Task: estimate the r²SCAN result for rhombohedral ordered In$_{0.6}$Al$_{0.4}$P$_{0.8}$Sb$_{0.2}$ (space group R3m, no. 160) (biaxially strained by +4.5% in the (0001) plane, cell otherwise fixed).
Answer: lowest zone-centre optic mode frequency (negative when imaginary) 35.39 cm-1

Task: estimate the r2SCAN+D3(BJ) result for rhombohedral ordered GaSe$_{0.5}$S$_{0.5}$ (space group R3m, no. 160) (under uniaxial strain of -1% in the [1$\bar{1}$00] direction).
Answer: cell parameter a 3.643 Å, lattice parameter c 47.47 Å, crystallographic density D$_{x}$ 4.544 g/cm3, average nearest-neighbor distance 2.383 Å, smallest first-neighbour distance of gallium 2.343 Å and largest Ga–ligand distance in the first coordination shell 2.437 Å

Q: What does rMS-RPBEl give for La2YInN (space group P4/mmm)?
A: The DOS within ~0.4 eV of E$_{F}$ is 0.478 states/eV per atom.

Task: estimate the HSE06 result for rhombohedral LaY$_{2}$Si$_{6}$ (space group R$\bar{3}$m, no. 166).
Answer: DOS within ~0.2 eV of E$_{F}$ 0.542 states/eV per atom

Q: What does PET-OMat-S (machine-learned potential) give for Sn6STe5 (space group P-3m1)?
A: The volume per atom is 31.4 A^3/atom.

Task: estimate the MEAM (force field) result for FeCoNi2 (space group P4/mmm) (+1% biaxial strain in the (001) plane).
Answer: lowest zone-centre optic mode frequency (negative when imaginary) 193.2 cm-1

Task: estimate the PET-OMat-S (machine-learned potential) result for tetragonal VHfTaO$_{6}$ (space group P4$_{2}$nm, no. 102).
Answer: lowest zone-centre optic mode frequency (negative when imaginary) 55.40 cm-1

Q: What does WC give for tetragonal PtAl$_{4}$Si (space group P4/mmm, no. 123)?
A: The DOS within ~0.2 eV of E$_{F}$ is 0.275 states/eV per atom.

Task: estimate the PET-MAD-S 1.6 (machine-learned potential) result for orthorhombic Sr$_{6}$Mg$_{3}$Zn$_{2}$Cu (space group Cmmm, no. 65).
Answer: transverse wave speed c$_{T}$ in a polycrystalline solid 1.962 km s⁻¹ and Debye characteristic temperature from elastic data 203.9 K

Task: estimate the PBEsol result for trigonal Hf$_{2}$Ti$_{2}$C (space group P$\bar{3}$m1, no. 164).
Answer: B$_{0}$ 128 GPa

Task: estimate the GFN1-xTB (tight binding) result for rhombohedral MoS$_{2}$ (under uniaxial strain of -1% in the [1$\bar{1}$00] direction) (remark: doubtful: it relaxed to a cell whose proportions differ from the given one's by over 8%).
Answer: lowest zone-centre optic mode frequency (negative when imaginary) 239.4 cm-1

Task: estimate the r2SCAN+D3(BJ) result for monoclinic Ca$_{3}$CdF$_{4}$Cl$_{4}$ (space group Pm, no. 6).
Answer: maximum phonon frequency at Γ (simulation cell) 372.6 cm-1 and enthalpy of mixing ΔH$_{mix}$ from the R$\bar{3}$m end members CdFCl and CaFCl -3.340 meV atom⁻¹

Q: What does DD-RSH-CAM+SOC give for monoclinic Zn$_{2}$HfO$_{4}$ (space group C2/m, no. 12) (biaxially strained by +1% in the (010) plane, cell otherwise fixed)?
A: The computed band gap is 6.06 eV.

Task: estimate the PBEsol result for tetragonal CuZnHgBSe$_{4}$ (space group I$\bar{4}$, no. 82) (cell parameters taken from CuZnHgBS$_{4}$) (remark: without LO-TO splitting).
Answer: ω$_{max}$(Γ) 719 cm-1

Q: What does r²SCAN give for tetragonal FeCo$_{4}$Zn$_{3}$ (space group P4/mmm, no. 123) (remark: doubtful)?
A: The volume per atom is 11.7 A^3/atom.

Q: What does EV93 give for orthorhombic Cs$_{2}$Ag$_{2}$HfS$_{4}$ (space group C222, no. 21)?
A: The harmonic mean of the directional hole effective masses is 1.008 mₑ.

Q: What does PET-OMAD-S (machine-learned potential) give for trigonal In$_{5}$AlN$_{5}$As (space group P3m1, no. 156) (remark: without LO-TO splitting)?
A: The ω$_{max}$(Γ) is 703 cm-1.

Task: estimate the AFQMC result for Ca2H2BrI (space group P4mm).
Answer: cohesive energy (E$_{coh}$) 3.236 eV/atom

Task: estimate the r2SCAN+rVV10 result for monoclinic InAlTeS$_{2}$ (space group Cm, no. 8).
Answer: E$_{f}$ -0.73 eV/atom

Task: estimate the PBEsol result for Heusler TaRu2Al (space group Fm-3m).
Answer: DOS within ~0.2 eV of E$_{F}$ 0.036 states/eV per atom

Task: estimate the MACE-MPA-0 (machine-learned potential) result for TaNb3C4 (space group Pm-3m).
Answer: lowest zone-centre optic mode frequency (negative when imaginary) 129.3 cm-1

Task: estimate the LDA result for orthorhombic HfPb (space group Cmcm, no. 63).
Answer: DOS within ~0.2 eV of E$_{F}$ 0.596 states/eV per atom and mean Fermi speed 3.310 10⁵ m/s

Task: estimate the PBEsol result for hexagonal CuCNSe (space group P6$_{3}$mc, no. 186).
Answer: computed band gap 1.82 eV

Q: What does BEEF-vdW give for W4Si3Ge5 (space group Imm2) (at 5 GPa)?
A: The DOS within ~0.4 eV of E$_{F}$ is 0.218 states/eV per atom.

Task: estimate the HSE06 result for tetragonal Cs$_{5}$AuO$_{2}$Se (space group P4/mmm, no. 123).
Answer: volume per atom 37.8 A^3/atom

Task: estimate the PBEsol result for trigonal ordered Sn$_{0.375}$Ge$_{0.375}$Si$_{0.25}$ (space group P3m1, no. 156).
Answer: lowest zone-centre optic mode frequency (negative when imaginary) 36.19 cm-1

Q: What does PBEsol give for Ta3Sn (space group P4/mmm)?
A: The DOS within ~0.2 eV of E$_{F}$ is 0.812 states/eV per atom, the mean Fermi speed is 3.167 10⁵ m/s, the ħω_p (directional average) is 3.900 eV, the Drude plasma frequency for light polarized in the basal plane is 3.492 eV, the Drude plasma energy ħω_p along the c axis is 4.609 eV and the ρ × λ (directional average) is 11.71 10⁻¹⁶ Ω m².

Q: What does HSE06 give for Sr2SnO4 (space group Cmce) (-1% biaxial strain in the (100) plane)?
A: The computed band gap is 4.79 eV.
When unstrained Sr2SnO4 (Cmce) is measured, the optical gap is 4.6 eV (roughly, at an unstated temperature, by optical absorption).

Task: estimate the rev-vdW-DF2 result for trigonal Se.
Answer: volume per atom 25.2 A^3/atom
In the lab, it shows a volume of 27.26 Å³/atom (diffraction).

Q: What does AM05 give for LiLa2AuO2Se2 (space group P-4m2) (remark: doubtful)?
A: The one-third of the trace of the high-frequency dielectric tensor is 7.911 and the polarization-averaged long-wavelength refractive index is 2.813.

Task: estimate the PBEsol result for monoclinic Pt$_{3}$GeSi$_{2}$ (space group Cm, no. 8) (remark: doubtful: it relaxed to a cell whose proportions differ from the given one's by over 8%).
Answer: Debye characteristic temperature from elastic data 188.4 K

Task: estimate the optB88-vdW result for tetragonal Hf$_{3}$Zn$_{2}$In (space group P4/mmm, no. 123) (remark: doubtful: it includes the strain energy of another functional's geometry).
Answer: E$_{f}$ -0.15 eV/atom